Benchmark for SmTl3 (Pm-3m)

### Formation energy
| source | value | notes |
|---|---|---|
| PBEsol | -0.338 eV/atom | calculated |
| r2SCAN | -0.367 eV/atom | calculated |
| SevenNet-l3i5 (machine-learned potential) | -0.294 eV/atom | calculated |
| PBE | -0.278 eV/atom | calculated |
| experiment | -37.91 kcal/mol, or -0.411 eV/atom | formation enthalpy, AuCu3 type, 298 K, DTA |

### Lattice constant a
| source | value | notes |
|---|---|---|
| PBEsol | 4.753 Å | calculated |
| experiment | 4.713 Å | diffraction |

### Volume
| source | value | notes |
|---|---|---|
| PBE | 27.88 Å³/atom | calculated |
| r2SCAN | 27.04 Å³/atom | calculated |
| SevenNet-l3i5 (machine-learned potential) | 27.9 Å³/atom | calculated |
| PBEsol | 26.84 Å³/atom | calculated |
| experiment | 26.16 Å³/atom | diffraction |